1. In2AlNP2 (Imm2), (010) face, slab thickness = 5.9 Å: HLE16 theoretical direct band gap 0.366 eV
2. Ga2AlPAs2 (Imm2), (010) face, slab thickness = 4.0 Å: PBEsol theoretical direct band gap 1.599 eV
3. PbSnPo2 (R-3m): HISS theoretical direct band gap 0.320 eV
4. MgPb3S3Se (Cm): TASK theoretical direct band gap 2.364 eV
5. WMo2SSe5 (Cm): GLLB-SC theoretical direct band gap 1.993 eV
6. LuHOSe (P21/m), (010) surface, 5.8 Å film: HSE06 theoretical direct band gap 3.487 eV
7. carborundum (SiC) (R3m), nanosheet, 3-layer: rVV10 theoretical direct band gap 1.825 eV; vs measured: bulk SiC (3C, F-43m): smallest direct gap 6.0 eV (298 K)
8. ordered GaP0.4Sb0.6 (Imm2): sX-LDA theoretical direct band gap 0.443 eV; vs measured: GaP0.4Sb0.6 (alloy, zinc blende, F-43m): band gap 1.04 eV (film, 300 K, spectroscopic ellipsometry)